Computed values

formula, space group, system, method, volume [Å³ per atom], expt.
Si2CGe, "P3m1, #156", -0.5% biaxial strain in the (0001) plane, PET-OMAD-S (machine-learned potential), 14.9, -
Li5PS4Cl2, "Amm2, #38", -0.75% uniaxial strain along [010], DFT (r2SCAN), 18.3, -
WRuIr2, Pmm2, +2% uniaxial strain along [001], CHGNet 0.3.0 (machine-learned potential), 14.8, -
platinum palladium nickel silicide (Pt4PdNi3Si8), "Pm, #6", -1.6% biaxial strain in the (001) plane, DFT (LDA), 13.3, -
W6PtPd intermetallic, "P4/mmm, #123", -, DFT-PBEsol, 15.4, -
SiO2, "Ima2, #46", -0.75% uniaxial strain along [100], Tersoff (force field), 18.7, unstrained SiO2 (P3221): volume 12.54 Å³/atom (diffraction)
ordered PbS0.5Se0.5, "P4mm, #99", -, rVV10, 29.0, -
chalcopyrite AgAlTe2, -, -1.5% uniaxial strain along [100], DFT (LDA), 28.9, unstrained AgAlTe2 (I-42d): volume 29.31 Å³/atom (diffraction)
potassium cobalt oxide (KCoO2), "I-4, #82", -, DFT-PBE, 15.1, KCoO2 (P4/nmm): volume 14.36 Å³/atom (diffraction)
Ag2CuClBr2, "P3m1, #156", -, DFT-PBE, 22.1, -
CuScSe2, I41/amd, -, PET-MAD-S 1.6 (machine-learned potential), 20.1, -
ordered Sc0.5Ga0.25Al0.25N, "P3m1, #156", -1% biaxial strain in the (0001) plane, PET-OMAD-S+D3(BJ) (machine-learned potential), 12.1, -
gallium phosphide (GaP), -, +2% uniaxial strain along [110], DFT (r2SCAN), 20.4, unstrained GaP (F-43m): volume 20.24 Å³/atom (diffraction)
wolframite-type ScNbO4, "P2/c, #13", +1% biaxial strain in the (001) plane, PET-OMAD-S (machine-learned potential), 11.6, -
ordered Sn0.125Ge0.625Si0.25, "P3m1, #156", -, DFT-PBE, 24.3, -
gallium bromide (Ga4Br7), "R-3m, #166", -, DFT-PBEsol, 30.1, -